Calculated properties

compound; symmetry; case; theory; remark; result; measured
Mn2FeSi; F-43m; on the lattice of Mn2FeGe; HSE03; -; "N(E) within ~0.2 eV of EF 0.523 states/eV per atom; spin polarization near the Fermi level -61.91 %; maximum local spin moment 4.172 μB"; -
orthorhombic Al₂PAsO₈; Cmmm, orthorhombic; +2.4% shear strain between [001] and [100]; DFT-PBEsol; without LO-TO splitting; ω_max(Γ) 865 cm^-1; -
Sn2PbZnSeTe3; Amm2; -; r2SCAN+rVV10; doubtful: it includes the strain energy of another functional's geometry; Pb₃ZnSeTe₃–Sn₃ZnSeTe₃ mixing energy (Amm2 endmembers as reference) -4.617 meV per atom; -
hexagonal NbSnS₂Se₂; P6̄m2, hexagonal; at 1 GPa; rVV10; -; lowest Γ-point phonon frequency excluding acoustic modes (imaginary reported as negative) 27.24 cm^-1; -
monoclinic Pb₆S₅; C2/m, monoclinic; -1% biaxial strain in the (001) plane; mBEEF; -; N(E) within ~0.4 eV of EF 0.139 states/eV per atom; -
monoclinic ordered Sc₀.₅In₀.₅N; P2/m, monoclinic; -; DFT-PBEsol; -; V/N 11.9 Å³ per atom; -
tetragonal SrCo₂Sn₂; I4/mmm, tetragonal; -; SevenNet-0 (machine-learned potential); doubtful: it relaxed to a cell whose proportions differ from the given one's by over 8%; heat of formation -0.17 eV/atom; -
monoclinic Ba₄P₂FBr; P2/m, monoclinic; -; DD-r2SCANH; -; calculated minimum direct energy gap 2.228 eV; -
orthorhombic HfPdAuIn; Imm2, orthorhombic; -; DFT (r2SCAN); -; "lattice constant a 4.702 Å; lattice constant b 4.706 Å; lattice parameter c 6.611 Å; crystallographic density Dx 13.55 g/cm^3; average nearest-neighbour interatomic distance 2.871 Å; average distance between Au and its 8 nearest neighbours 2.875 Å"; -
cubic rubidium fluosilicate; -; -; hybrid DFT (HSE06); -; V/N 17.2 Å³ per atom; -
trigonal Ba₃SrNb₂O₉; P3̄m1, trigonal; -3% biaxial strain in the (10-10) plane; DFT-PBEsol; -; V/N 14.9 Å³ per atom; unstrained Ba3SrNb2O9 (P63/mmc): volume 16.33 Å³/atom (diffraction)
Y2OS2; Cmc21; -; MACE-MPA-0+D3(BJ) (machine-learned potential); -; lowest Γ-point phonon frequency excluding acoustic modes (imaginary reported as negative) 97.29 cm^-1; -
monoclinic ordered SiTe₀.₅S₁.₅; C2, monoclinic; -; DFT (r2SCAN); -; me* 0.50 m₀; -
monoclinic Si₃O₄; P2₁/c, monoclinic; -; r2SCAN+rVV10; without LO-TO splitting; ω_max(Γ) 937 cm^-1; -
orthorhombic PbCd₃Se₃Te; Pmm2, orthorhombic; +1.5% biaxial strain in the (010) plane; optPBE-vdW; -; "strain energy 1.822 meV per atom; average of the two in-plane principal stresses (tension taken as positive) 0.643 GPa"; -
FeMnO3; R-3; -; SevenNet-l3i5 (machine-learned potential); without LO-TO splitting; ω_max(Γ) 475 cm^-1; -
orthorhombic TaCu₂; Immm, orthorhombic; -; PET-OMAD-S (machine-learned potential); -; "shear modulus (VRH average) 49.84 GPa; Young's modulus E in the Hill approximation 135.9 GPa; polycrystalline Poisson's ratio ν (Hill average) 0.364; longitudinal sound speed in the polycrystalline material 4.286 km s⁻¹; transverse sound velocity vt of the polycrystalline aggregate 1.984 km s⁻¹; Debye temperature from elastic wave velocities 279.7 K"; -
MgCu2SnSe4; P-42m; -; PET-OMat-S (machine-learned potential); -; compression modulus 53 GPa; -
smithsonite (zinc(II) carbonate); R3̄c, rhombohedral; -1% biaxial strain in the (11-20) plane; PBE0; -; calculated minimum direct energy gap 7.592 eV; -
GeSi7; Pmm2; +1% uniaxial strain along [001]; DFT (r2SCAN); -; V/N 20.5 Å³ per atom; -
ZrNbMoCu; F-43m; on the lattice of ZrNbMoIr; DFT (LDA); -; "N(E) within ~0.2 eV of EF 0.853 states/eV per atom; avg. Fermi velocity vF 3.862 10⁵ m/s"; -
orthorhombic ordered In₀.₂₅Al₀.₇₅P₀.₇₅Sb₀.₂₅; Pmm2, orthorhombic; -; DFT-PBEsol; -; V/N 23.6 Å³ per atom; -
tetragonal La₃Ag; P4/mmm, tetragonal; -; DFT-PBEsol; -; "N(E) within ~0.2 eV of EF 1.281 states/eV per atom; avg. Fermi velocity vF 3.250 10⁵ m/s; shear modulus (VRH average) 17.87 GPa; Young's modulus E in the Hill approximation 45.66 GPa; elastic stiffness c11 56.02 GPa; elastic stiffness c12 20.54 GPa"; -
tetragonal TaAu₆Al; P4/mmm, tetragonal; -; DFT (r2SCAN); without LO-TO splitting; ω_max(Γ) 244 cm^-1; -